Relaxed structures from a DFT study of Zn on B's site in BN (F-43m)

They can include metastable forms and reference structures, such as a clean host or a free molecule. Learned potentials proposed many of the starting structures, and made any amorphous part.

A periodic cell (B63N64Zn, net moment 1 μB), relaxed in HSE06 with forces of up to 0.30 eV/Å left:
128
Lattice="-7.2194 0 7.2194 0 7.2194 7.2194 -7.2194 7.2194 0" pbc="T T T"
B -3.609 1.806 1.805
B -5.413 3.608 1.805
N -2.706 2.708 2.708
N -4.511 4.513 2.707
N -6.317 6.319 2.716
N -8.119 8.121 2.717
B -7.22 3.608 3.611
B -3.609 3.61 3.611
B -9.028 5.41 3.621
B -5.411 5.412 3.616
B -10.829 7.219 3.611
B -7.219 7.219 3.62
B -3.608 7.22 3.611
B -9.025 9.027 3.616
B -5.409 9.03 3.623
N -4.512 2.706 4.513
N -6.316 4.512 4.514
N -2.705 4.513 4.513
N -8.123 6.315 4.516
N -4.51 6.317 4.514
N -9.926 8.122 4.514
N -6.315 8.123 4.515
N -8.121 9.927 4.514
B -5.415 3.609 5.415
B -7.218 5.413 5.419
B -3.607 5.416 5.416
B -9.024 7.22 5.419
B -5.412 7.22 5.418
B -10.83 9.022 5.416
B -7.219 9.025 5.419
B -9.022 10.83 5.416
N -6.322 2.707 6.317
N -8.122 4.512 6.315
N -4.51 4.512 6.318
N -9.926 6.316 6.316
N -6.315 6.317 6.318
N -2.704 6.322 6.318
N -11.733 8.116 6.318
N -8.121 8.122 6.318
N -4.511 8.123 6.316
N -9.927 9.927 6.318
N -6.315 9.926 6.316
N -8.115 11.731 6.317
B -5.398 1.822 7.219
B -7.22 3.611 7.221
B -3.608 3.61 7.213
B -9.024 5.414 7.221
B -5.413 5.415 7.222
B -10.828 7.217 7.221
B -7.218 7.219 7.222
B -3.608 7.221 7.221
B -9.023 9.024 7.222
B -5.413 9.025 7.221
B -7.216 10.828 7.221
B -9.038 12.617 7.22
N -8.119 2.71 8.119
N -9.925 4.513 8.121
N -6.315 4.513 8.123
N -11.73 6.318 8.119
N -8.121 6.317 8.121
N -4.511 6.316 8.122
N -9.926 8.123 8.122
N -6.315 8.122 8.121
N -2.707 8.12 8.119
N -11.715 9.943 8.133
N -8.121 9.926 8.122
N -4.511 9.926 8.122
N -9.94 11.716 8.132
N -6.317 11.73 8.119
N -13.397 8.263 8.291
N -8.258 13.396 8.292
B -9.024 3.611 9.024
B -5.413 3.62 9.032
B -10.827 5.414 9.024
B -7.219 5.415 9.025
B -3.618 5.415 9.031
B -9.023 7.219 9.026
B -5.414 7.22 9.026
B -10.818 9.025 9.031
B -7.217 9.024 9.026
B -9.023 10.819 9.031
B -12.601 7.227 9.06
B -14.43 9.057 9.06
B -7.227 12.601 9.06
B -9.054 14.431 9.059
N -8.121 4.512 9.925
N -9.926 6.317 9.925
N -6.314 6.316 9.923
N -8.122 8.123 9.923
N -4.511 8.123 9.925
N -9.926 9.927 9.927
N -6.315 9.926 9.925
N -11.729 11.731 9.927
N -11.709 8.127 9.951
N -13.531 9.949 9.951
N -8.125 11.709 9.951
N -9.947 13.532 9.95
B -9.021 5.417 10.829
B -7.218 7.219 10.828
B -9.026 9.028 10.823
B -5.415 9.022 10.83
B -14.436 10.83 10.83
B -10.828 10.829 10.831
B -12.629 12.63 10.823
N -8.117 6.32 11.727
N -9.95 8.126 11.705
N -6.319 8.118 11.727
N -11.729 9.928 11.731
N -8.123 9.952 11.704
N -13.532 11.706 11.704
N -9.926 11.731 11.73
N -11.705 13.533 11.704
B -9.048 7.25 12.601
B -10.833 9.029 12.631
B -7.25 9.05 12.601
B -12.628 10.823 12.631
B -9.029 10.834 12.631
B -14.406 12.608 12.601
B -10.823 12.628 12.631
B -12.608 14.407 12.601
N -8.262 8.267 13.397
N -13.394 13.392 13.398
N -9.951 9.952 13.534
N -11.705 11.705 13.534
Zn -7.219 7.219 14.415
B -9.05 9.052 14.407
B -10.828 10.829 14.434
B -12.606 12.605 14.406

A periodic cell (B63N64Zn, charge +2, net moment 1 μB), relaxed in HSE06:
128
Lattice="-7.2194 0 7.2194 0 7.2194 7.2194 -7.2194 7.2194 0" pbc="T T T"
B -3.615 1.808 1.806
B -5.41 3.603 1.807
B -1.809 3.616 1.806
B -3.604 5.41 1.806
N -2.707 2.707 2.709
N -4.512 4.511 2.709
N -6.318 6.317 2.709
N -8.121 8.121 2.708
B -3.612 0.009 3.609
B -5.414 1.805 3.61
B -1.809 1.809 3.612
B -7.212 3.606 3.61
B -3.609 3.609 3.608
B -0.007 3.612 3.61
B -9.026 5.411 3.616
B -5.41 5.409 3.612
B -1.805 5.413 3.609
B -7.219 7.219 3.611
B -3.607 7.209 3.609
B -5.412 9.027 3.616
N -4.512 2.707 4.515
N -6.316 4.513 4.513
N -2.707 4.511 4.515
N -8.122 6.316 4.512
N -4.513 6.316 4.513
N -9.926 8.121 4.513
N -6.316 8.122 4.512
N -8.122 9.925 4.513
B -3.607 1.806 5.408
B -5.413 3.613 5.408
B -1.806 3.605 5.408
B -7.219 5.415 5.413
B -3.612 5.412 5.408
B -9.023 7.219 5.413
B -5.416 7.218 5.413
B -7.22 9.022 5.413
B -3.618 9.029 5.41
B -5.409 10.82 5.41
N -6.318 2.711 6.319
N -8.123 4.513 6.318
N -4.513 4.513 6.316
N -9.926 6.316 6.318
N -6.317 6.317 6.318
N -2.71 6.318 6.32
N -11.728 8.12 6.319
N -8.121 8.12 6.318
N -4.513 8.122 6.318
N -9.926 9.925 6.317
N -6.316 9.924 6.318
N -8.121 11.726 6.319
B -5.385 1.835 7.205
B -7.221 3.616 7.218
B -3.61 3.609 7.197
B -9.023 5.415 7.218
B -5.417 5.416 7.217
B -1.834 5.383 7.205
B -10.823 7.217 7.218
B -7.219 7.219 7.218
B -3.615 7.221 7.218
B -9.022 9.021 7.217
B -5.415 9.022 7.218
B -7.218 10.821 7.217
B -3.61 10.828 7.218
N -8.122 2.714 8.123
N -9.926 4.513 8.125
N -6.316 4.513 8.124
N -11.726 6.315 8.122
N -8.121 6.317 8.125
N -4.512 6.316 8.123
N -9.926 8.122 8.124
N -6.317 8.121 8.125
N -2.712 8.122 8.122
N -11.711 9.947 8.133
N -8.123 9.925 8.124
N -4.513 9.924 8.125
N -9.947 11.71 8.133
N -6.317 11.723 8.123
N -13.384 8.276 8.28
N -8.274 13.381 8.28
B -5.414 3.621 9.025
B -7.22 5.417 9.023
B -3.622 5.413 9.025
B -12.6 7.212 9.049
B -9.022 7.219 9.022
B -5.417 7.219 9.022
B -1.839 7.225 9.05
B -10.817 9.024 9.025
B -7.219 9.021 9.022
B -9.025 10.817 9.025
B -7.222 1.842 9.051
B -7.216 12.596 9.051
N -8.122 4.514 9.929
N -9.924 6.316 9.929
N -6.316 6.316 9.931
N -11.71 8.128 9.948
N -8.122 8.122 9.93
N -4.514 8.122 9.929
N -13.53 9.949 9.949
N -9.927 9.927 9.927
N -6.317 9.923 9.929
N -11.73 11.73 9.927
N -8.127 11.708 9.949
N -9.948 13.528 9.948
B -5.412 5.411 10.819
B -7.22 7.219 10.827
B -9.027 9.027 10.819
B -10.829 10.828 10.827
N -8.118 6.319 11.738
N -9.948 8.128 11.713
N -6.32 8.118 11.737
N -11.732 9.925 11.731
N -8.127 9.949 11.712
N -13.53 11.708 11.712
N -9.926 11.732 11.731
N -11.71 13.529 11.713
B -9.053 7.232 12.605
B -7.236 9.056 12.604
B -9.029 10.837 12.629
B -14.422 12.601 12.604
B -10.82 12.628 12.629
B -12.604 14.425 12.606
N -8.271 8.275 13.414
N -13.387 13.382 13.414
N -9.954 9.954 13.536
N -11.704 11.703 13.537
Zn -7.219 7.219 14.416
B -9.063 9.065 14.418
B -12.595 12.592 14.418

A periodic cell (B63N64Zn, charge +2, net moment 1 μB), relaxed in DD-RSH-CAM with forces of up to 0.31 eV/Å left:
128
Lattice="-7.2194 0 7.2194 0 7.2194 7.2194 -7.2194 7.2194 0" pbc="T T T"
B -3.614 1.808 1.806
B -5.411 3.604 1.806
B -1.808 3.614 1.806
B -3.604 5.41 1.806
B -5.377 7.21 1.832
N -2.708 2.708 2.712
N -4.511 4.51 2.711
N -6.317 6.317 2.707
N -8.121 8.12 2.707
B -3.611 0.007 3.609
B -1.809 1.809 3.611
B -7.214 3.608 3.608
B -3.61 3.609 3.61
B -0.006 3.61 3.609
B -9.026 5.412 3.618
B -5.41 5.409 3.612
B -1.804 5.414 3.61
B -7.219 7.219 3.611
B -3.608 7.212 3.609
B -5.412 9.026 3.618
N -4.513 2.706 4.515
N -6.315 4.511 4.513
N -2.707 4.512 4.515
N -8.121 6.317 4.514
N -4.511 6.314 4.513
N -9.927 8.124 4.513
N -6.317 8.12 4.514
N -8.124 9.927 4.513
B -3.607 1.806 5.41
B -9.028 3.62 5.409
B -5.412 3.612 5.41
B -1.807 3.607 5.41
B -10.819 5.411 5.41
B -7.216 5.415 5.411
B -3.612 5.412 5.41
B -9.024 7.222 5.412
B -5.414 7.216 5.412
B -7.222 9.023 5.411
B -3.62 9.027 5.41
B -5.411 10.818 5.409
N -6.319 2.711 6.32
N -8.121 4.515 6.319
N -4.511 4.511 6.317
N -9.923 6.317 6.319
N -6.317 6.317 6.319
N -2.71 6.318 6.32
N -11.729 8.119 6.32
N -8.122 8.121 6.319
N -4.515 8.121 6.319
N -9.927 9.927 6.316
N -6.317 9.922 6.319
N -8.119 11.727 6.32
B -5.383 1.837 7.206
B -7.22 3.617 7.218
B -3.609 3.609 7.203
B -9.023 5.415 7.219
B -5.415 5.415 7.215
B -1.836 5.381 7.206
B -10.822 7.218 7.218
B -7.219 7.219 7.215
B -3.617 7.219 7.218
B -9.024 9.022 7.215
B -5.415 9.023 7.219
B -7.219 10.82 7.218
N -8.122 2.714 8.122
N -9.925 4.513 8.128
N -6.317 4.517 8.124
N -11.725 6.316 8.122
N -8.121 6.318 8.125
N -4.516 6.317 8.124
N -9.923 8.12 8.124
N -6.318 8.12 8.125
N -2.714 8.122 8.122
N -11.712 9.946 8.132
N -8.121 9.921 8.124
N -4.513 9.925 8.128
N -9.946 11.711 8.132
N -6.316 11.723 8.122
N -13.383 8.277 8.279
N -8.275 13.38 8.279
B -5.414 3.624 9.024
B -7.223 5.416 9.023
B -3.624 5.413 9.023
B -9.022 7.216 9.023
B -5.417 7.222 9.023
B -10.814 9.024 9.023
B -7.216 9.021 9.024
B -9.024 10.813 9.023
B -7.226 1.844 9.053
B -1.842 7.228 9.051
B -7.213 12.593 9.053
N -8.123 4.512 9.932
N -9.926 6.315 9.932
N -6.317 6.317 9.928
N -11.711 8.13 9.945
N -8.121 8.12 9.929
N -4.512 8.122 9.932
N -13.529 9.947 9.946
N -9.926 9.925 9.927
N -6.315 9.925 9.932
N -11.733 11.732 9.927
N -8.129 11.71 9.946
N -9.947 13.528 9.945
B -5.414 5.413 10.819
B -7.219 7.219 10.827
B -9.025 9.025 10.819
B -5.415 9.023 10.829
B -10.829 10.829 10.824
N -8.117 6.321 11.738
N -9.949 8.127 11.711
N -6.321 8.117 11.738
N -11.731 9.926 11.731
N -8.127 9.951 11.711
N -13.531 11.706 11.711
N -9.927 11.731 11.731
N -11.708 13.53 11.712
B -9.055 7.237 12.606
B -7.239 9.056 12.605
B -14.419 12.601 12.604
B -12.603 14.42 12.606
N -8.276 8.279 13.415
N -13.382 13.378 13.415
N -9.956 9.955 13.536
N -11.702 11.701 13.535
Zn -7.219 7.219 14.414
B -9.066 9.066 14.416
B -10.829 10.828 14.436
B -12.592 12.591 14.416

A periodic cell (B63N64Zn, charge +1, net moment 2 μB), relaxed in DD-RSH-CAM with forces of up to 0.25 eV/Å left:
128
Lattice="-7.2194 0 7.2194 0 7.2194 7.2194 -7.2194 7.2194 0" pbc="T T T"
B -3.609 3.609 0.003
B -1.841 0.009 1.834
B -3.615 1.808 1.81
B -0.007 1.843 1.836
B -5.411 3.603 1.81
B -1.809 3.615 1.81
B -7.212 5.375 1.836
B -3.604 5.41 1.81
B -5.378 7.209 1.834
N -2.708 2.708 2.708
N -4.511 4.51 2.708
N -6.317 6.317 2.706
N -8.121 8.121 2.706
B -3.611 0.006 3.61
B -5.414 1.805 3.612
B -1.81 1.81 3.615
B -7.215 3.608 3.61
B -3.61 3.609 3.612
B -0.005 3.611 3.61
B -9.026 5.411 3.621
B -5.409 5.408 3.615
B -1.805 5.414 3.612
B -7.22 7.219 3.616
B -3.608 7.212 3.61
B -5.412 9.026 3.621
N -4.512 2.706 4.513
N -6.315 4.51 4.51
N -2.707 4.512 4.513
N -8.122 6.316 4.512
N -4.511 6.315 4.509
N -9.928 8.123 4.509
N -6.317 8.121 4.511
N -8.123 9.927 4.509
B -3.606 1.807 5.412
B -9.028 3.619 5.413
B -5.412 3.613 5.412
B -1.807 3.605 5.411
B -10.82 5.411 5.413
B -7.216 5.415 5.416
B -3.613 5.412 5.411
B -9.024 7.222 5.416
B -5.415 7.216 5.416
B -7.223 9.023 5.416
B -3.619 9.027 5.413
B -5.411 10.819 5.413
N -6.318 2.71 6.317
N -8.122 4.515 6.315
N -4.51 4.51 6.315
N -9.924 6.316 6.315
N -6.317 6.317 6.316
N -2.71 6.317 6.317
N -11.729 8.12 6.317
N -8.122 8.121 6.317
N -4.515 8.121 6.315
N -9.928 9.928 6.315
N -6.317 9.922 6.314
N -8.12 11.727 6.317
B -5.382 1.838 7.209
B -7.22 3.617 7.22
B -3.61 3.609 7.208
B -9.023 5.415 7.224
B -5.415 5.415 7.218
B -1.837 5.38 7.209
B -10.822 7.218 7.22
B -7.219 7.218 7.222
B -3.617 7.22 7.22
B -9.024 9.022 7.218
B -5.416 9.022 7.224
B -7.218 10.82 7.221
N -8.122 2.715 8.119
N -9.925 4.513 8.124
N -6.317 4.515 8.12
N -11.725 6.316 8.119
N -8.121 6.317 8.122
N -4.514 6.317 8.12
N -9.924 8.121 8.12
N -6.318 8.12 8.122
N -2.714 8.122 8.119
N -11.712 9.945 8.129
N -8.122 9.922 8.12
N -4.513 9.925 8.124
N -9.945 11.712 8.129
N -6.316 11.723 8.119
N -13.383 8.276 8.278
N -8.274 13.38 8.278
B -5.414 3.624 9.026
B -7.221 5.417 9.027
B -3.625 5.413 9.026
B -9.022 7.217 9.027
B -5.417 7.22 9.026
B -10.814 9.024 9.025
B -7.217 9.021 9.026
B -9.025 10.813 9.026
N -8.123 4.514 9.928
N -9.925 6.315 9.928
N -6.318 6.317 9.926
N -11.712 8.128 9.941
N -8.121 8.12 9.926
N -4.513 8.122 9.928
N -13.53 9.946 9.942
N -9.926 9.925 9.925
N -6.316 9.924 9.928
N -11.732 11.731 9.926
N -8.128 11.711 9.942
N -9.945 13.528 9.941
B -5.414 5.412 10.821
B -7.219 7.219 10.831
B -9.025 9.025 10.821
B -10.829 10.828 10.829
N -8.118 6.32 11.735
N -9.949 8.126 11.708
N -6.32 8.118 11.735
N -11.732 9.925 11.729
N -8.126 9.95 11.707
N -13.532 11.707 11.707
N -9.926 11.732 11.729
N -11.709 13.531 11.708
B -9.055 7.237 12.608
B -7.239 9.056 12.607
B -14.419 12.601 12.607
B -12.603 14.42 12.608
N -8.277 8.28 13.411
N -13.381 13.377 13.411
N -9.955 9.955 13.533
N -11.703 11.702 13.533
Zn -7.219 7.219 14.413
B -9.065 9.066 14.42
B -12.593 12.591 14.42

A periodic cell (B63N64Zn, charge -1), relaxed in DD-RSH-CAM with forces of up to 0.21 eV/Å left:
128
Lattice="-7.2194 0 7.2194 0 7.2194 7.2194 -7.2194 7.2194 0" pbc="T T T"
N -2.707 2.706 2.705
N -4.513 4.514 2.704
N -6.319 6.319 2.707
N -8.118 8.118 2.707
B -3.61 3.61 3.61
B -5.418 5.417 3.609
B -7.219 7.218 3.606
B -9.02 9.02 3.607
N -4.512 2.706 4.512
N -6.316 4.512 4.512
N -2.707 4.513 4.511
N -8.123 6.315 4.513
N -4.512 6.316 4.512
N -9.925 8.122 4.511
N -6.316 8.121 4.512
N -8.122 9.925 4.512
B -5.419 3.606 5.419
B -7.22 5.413 5.414
B -3.608 5.417 5.419
B -9.025 7.219 5.415
B -5.413 7.219 5.414
B -10.832 9.019 5.419
B -7.218 9.025 5.414
B -9.021 10.83 5.418
N -6.321 2.708 6.32
N -8.123 4.514 6.315
N -4.514 4.512 6.315
N -9.925 6.315 6.314
N -6.318 6.317 6.317
N -2.708 6.319 6.318
N -11.73 8.118 6.32
N -8.12 8.121 6.316
N -4.514 8.121 6.316
N -9.926 9.924 6.315
N -6.317 9.925 6.315
N -8.12 11.728 6.318
B -7.219 3.606 7.221
B -9.026 5.412 7.22
B -5.414 5.413 7.221
B -10.832 7.218 7.221
B -7.22 7.219 7.221
B -3.606 7.218 7.221
B -9.025 9.024 7.221
B -5.413 9.025 7.219
B -10.829 10.828 7.225
B -7.219 10.834 7.221
B -12.61 9.048 7.255
B -9.047 12.609 7.254
N -8.117 2.707 8.117
N -9.926 4.512 8.122
N -6.315 4.514 8.123
N -11.732 6.32 8.118
N -8.121 6.316 8.12
N -4.514 6.315 8.123
N -9.925 8.123 8.122
N -6.317 8.122 8.12
N -2.708 8.117 8.117
N -8.123 9.925 8.122
N -4.512 9.925 8.121
N -11.705 9.952 8.123
N -9.952 11.704 8.121
N -6.32 11.73 8.119
N -13.391 8.267 8.267
N -8.268 13.391 8.267
B -9.02 3.606 9.02
B -10.831 5.419 9.02
B -7.219 5.413 9.027
B -9.025 7.219 9.026
B -5.414 7.219 9.026
B -12.61 7.254 9.049
B -14.403 9.047 9.049
B -10.824 9.029 9.031
B -7.22 9.024 9.026
B -3.606 9.02 9.02
B -12.628 10.834 9.031
B -9.029 10.824 9.031
B -5.418 10.83 9.022
B -10.832 12.628 9.03
B -7.255 12.611 9.048
B -9.048 14.403 9.05
N -8.122 4.511 9.924
N -9.926 6.316 9.926
N -6.315 6.315 9.924
N -8.123 8.122 9.924
N -4.513 8.123 9.924
N -9.927 9.927 9.926
N -6.316 9.925 9.925
N -11.731 11.732 9.926
N -11.705 8.124 9.953
N -13.533 9.953 9.953
N -8.122 11.703 9.952
N -9.955 13.534 9.954
B -9.02 5.417 10.831
B -10.829 7.226 10.83
B -7.219 7.218 10.833
B -12.629 9.029 10.836
B -9.029 9.029 10.825
B -5.418 9.02 10.833
B -14.432 10.828 10.83
B -10.829 10.829 10.83
B -7.226 10.828 10.831
B -12.629 12.627 10.826
B -9.028 12.628 10.834
B -10.83 14.434 10.831
N -8.119 6.319 11.729
N -9.952 8.123 11.705
N -6.32 8.118 11.728
N -11.73 9.927 11.73
N -8.124 9.951 11.706
N -13.535 11.705 11.706
N -9.927 11.732 11.73
N -11.705 13.533 11.704
B -9.047 7.254 12.612
B -10.835 9.028 12.63
B -7.253 9.047 12.612
B -12.628 10.823 12.63
B -9.03 10.835 12.629
B -14.404 12.61 12.613
B -10.825 12.627 12.63
B -12.609 14.404 12.61
N -8.27 8.271 13.389
N -13.388 13.388 13.388
N -9.953 9.953 13.531
N -11.705 11.704 13.534
Zn -7.219 7.219 14.436
B -9.049 9.048 14.405
B -10.828 10.828 14.433
B -12.611 12.61 14.405

A periodic cell (B63N64Zn, charge +3), relaxed in DD-RSH-CAM with forces of up to 0.12 eV/Å left:
128
Lattice="-7.2194 0 7.2194 0 7.2194 7.2194 -7.2194 7.2194 0" pbc="T T T"
B -1.815 3.614 1.804
B -3.608 5.404 1.804
B -5.388 7.205 1.819
N -2.711 2.704 2.704
N -4.516 4.509 2.704
N -6.324 6.316 2.704
N -8.123 8.116 2.704
B -3.615 0.021 3.605
B -1.815 1.809 3.607
B -7.204 3.605 3.606
B -3.614 3.606 3.604
B -0.023 3.608 3.606
B -5.412 5.404 3.607
B -1.812 5.406 3.604
B -7.224 7.216 3.608
B -3.612 7.192 3.605
B -5.419 9.022 3.615
N -4.516 2.704 4.51
N -6.319 4.511 4.509
N -2.711 4.508 4.51
N -8.127 6.313 4.508
N -4.516 6.312 4.509
N -9.93 8.12 4.509
N -6.32 8.119 4.507
N -8.128 9.922 4.509
B -3.609 1.807 5.404
B -5.414 3.612 5.403
B -1.813 3.602 5.403
B -7.221 5.414 5.41
B -3.618 5.406 5.404
B -9.026 7.218 5.411
B -5.42 7.214 5.41
B -1.838 7.212 5.385
B -7.225 9.019 5.41
B -3.624 9.023 5.412
B -5.417 10.815 5.41
B -7.22 12.598 5.382
N -6.322 2.71 6.317
N -8.127 4.512 6.313
N -4.517 4.51 6.312
N -9.93 6.312 6.313
N -6.32 6.314 6.313
N -2.715 6.314 6.317
N -11.731 8.118 6.317
N -8.126 8.119 6.313
N -4.517 8.119 6.314
N -9.93 9.922 6.312
N -6.32 9.921 6.314
N -8.125 11.722 6.317
B -5.385 1.836 7.203
B -7.225 3.618 7.214
B -3.614 3.606 7.185
B -9.026 5.415 7.217
B -5.422 5.414 7.212
B -1.842 5.377 7.203
B -10.822 7.216 7.214
B -7.224 7.216 7.213
B -3.623 7.216 7.214
Zn -0.004 7.216 7.212
B -9.025 9.018 7.212
B -5.42 9.018 7.217
B -7.223 10.815 7.214
B -3.614 10.826 7.224
N -8.124 2.712 8.118
N -9.929 4.511 8.122
N -6.32 4.511 8.12
N -11.729 6.315 8.118
N -8.125 6.315 8.122
N -4.517 6.313 8.12
N -9.93 8.119 8.12
N -6.321 8.118 8.12
N -2.717 8.118 8.118
N -8.126 9.921 8.12
N -4.517 9.921 8.122
N -11.709 9.95 8.136
N -9.957 11.701 8.136
N -6.322 11.72 8.118
N -13.375 8.287 8.279
N -8.291 13.365 8.279
B -7.229 1.836 9.042
B -5.42 3.622 9.018
B -7.226 5.415 9.019
B -3.629 5.413 9.017
B -9.025 7.214 9.019
B -5.422 7.218 9.019
B -1.839 7.227 9.038
B -10.817 9.02 9.017
B -7.22 9.017 9.019
B -3.619 9.028 9.023
B -9.027 10.81 9.018
B -5.412 10.819 9.024
B -7.217 12.596 9.042
N -8.126 4.511 9.926
N -9.929 6.313 9.926
N -6.321 6.314 9.927
N -11.709 8.136 9.95
N -8.126 8.118 9.927
N -4.518 8.119 9.926
N -9.931 9.924 9.928
N -6.32 9.922 9.925
N -13.526 9.95 9.95
N -11.735 11.727 9.928
N -8.14 11.701 9.949
N -9.957 13.516 9.95
B -5.42 5.412 10.814
B -7.223 7.216 10.821
B -9.026 9.02 10.814
B -5.415 9.026 10.823
B -10.832 10.826 10.823
B -9.028 12.63 10.834
N -8.122 6.315 11.735
N -9.952 8.133 11.712
N -6.324 8.117 11.735
N -11.733 9.925 11.73
N -8.136 9.949 11.708
N -13.529 11.702 11.708
N -9.932 11.728 11.731
N -11.715 13.52 11.711
B -5.389 7.22 12.605
B -7.227 9.054 12.602
B -9.03 10.835 12.629
B -10.823 12.629 12.631
N -8.282 8.279 13.401
N -13.384 13.372 13.401
N -9.959 9.953 13.532
N -11.707 11.698 13.532
B -9.066 9.06 14.422
B -12.6 12.592 14.422

A periodic cell (B63N64Zn, net moment 1 μB), relaxed in DD-RSH-CAM:
128
Lattice="-7.2194 0 7.2194 0 7.2194 7.2194 -7.2194 7.2194 0" pbc="T T T"
B -3.61 1.805 1.805
B -5.413 3.608 1.805
B -3.607 5.414 1.806
N -2.706 2.707 2.707
N -4.511 4.512 2.708
N -6.315 6.316 2.716
N -8.122 8.122 2.716
B -7.22 3.607 3.614
B -3.608 3.61 3.611
B -9.027 5.41 3.62
B -5.41 5.411 3.618
B -10.831 7.218 3.614
B -7.218 7.22 3.617
B -3.606 7.22 3.614
B -9.026 9.028 3.618
B -5.41 9.028 3.621
B -7.217 10.832 3.614
N -4.512 2.706 4.513
N -6.314 4.511 4.515
N -2.705 4.513 4.513
N -8.121 6.316 4.514
N -4.51 6.316 4.515
N -9.927 8.123 4.515
N -6.315 8.123 4.515
N -8.122 9.928 4.515
B -3.611 1.804 5.415
B -9.028 3.616 5.411
B -5.415 3.608 5.415
B -7.218 5.413 5.418
B -3.606 5.416 5.416
B -9.024 7.219 5.418
B -5.412 7.219 5.419
B -7.218 9.026 5.419
B -9.021 10.832 5.416
N -6.321 2.706 6.318
N -8.121 4.512 6.317
N -4.511 4.512 6.316
N -9.926 6.316 6.317
N -6.316 6.317 6.318
N -2.704 6.323 6.318
N -11.732 8.116 6.318
N -8.121 8.122 6.317
N -4.511 8.122 6.316
N -9.925 9.926 6.316
N -6.315 9.926 6.317
N -8.115 11.733 6.318
B -5.396 1.823 7.217
B -7.22 3.61 7.222
B -3.609 3.61 7.209
B -9.024 5.414 7.222
B -5.414 5.415 7.222
B -10.829 7.218 7.222
B -7.218 7.219 7.222
B -3.607 7.221 7.222
B -9.023 9.024 7.222
B -5.412 9.025 7.222
B -7.217 10.829 7.222
B -9.04 12.616 7.22
N -8.118 2.709 8.12
N -9.925 4.512 8.121
N -6.315 4.513 8.122
N -11.73 6.319 8.12
N -8.121 6.317 8.121
N -4.511 6.316 8.122
N -9.926 8.123 8.122
N -6.316 8.122 8.121
N -2.706 8.12 8.12
N -11.714 9.943 8.131
N -8.122 9.926 8.123
N -4.511 9.927 8.121
N -9.942 11.714 8.131
N -6.318 11.73 8.12
N -13.396 8.263 8.291
N -8.258 13.397 8.29
B -9.024 3.611 9.025
B -5.414 3.618 9.032
B -7.219 5.415 9.026
B -3.616 5.415 9.032
B -9.023 7.218 9.026
B -5.414 7.22 9.026
B -10.82 9.024 9.032
B -7.217 9.024 9.026
B -9.023 10.821 9.032
B -12.601 7.227 9.062
B -14.429 9.057 9.062
B -7.229 12.601 9.061
B -9.055 14.429 9.061
N -8.122 4.513 9.925
N -9.925 6.316 9.925
N -6.314 6.316 9.923
N -8.122 8.123 9.923
N -4.511 8.123 9.926
N -9.927 9.927 9.923
N -6.315 9.926 9.925
N -11.729 11.73 9.923
N -11.707 8.123 9.951
N -13.535 9.951 9.952
N -8.121 11.707 9.952
N -9.949 13.535 9.952
B -9.02 5.417 10.831
B -7.218 7.22 10.828
B -9.027 9.029 10.822
B -5.416 9.022 10.83
B -10.828 10.829 10.83
B -12.628 12.63 10.822
N -8.117 6.321 11.727
N -9.95 8.125 11.705
N -6.319 8.118 11.727
N -11.731 9.926 11.729
N -8.124 9.951 11.704
N -13.532 11.707 11.704
N -9.925 11.732 11.729
N -11.706 13.533 11.704
B -9.047 7.253 12.602
B -10.834 9.03 12.631
B -7.253 9.05 12.601
B -12.627 10.823 12.631
B -14.403 12.609 12.602
B -10.822 12.628 12.63
B -12.608 14.404 12.602
N -8.265 8.27 13.395
N -13.389 13.389 13.395
N -9.951 9.952 13.534
N -11.705 11.706 13.534
Zn -7.219 7.218 14.412
B -9.051 9.053 14.405
B -10.828 10.829 14.433
B -12.605 12.605 14.406
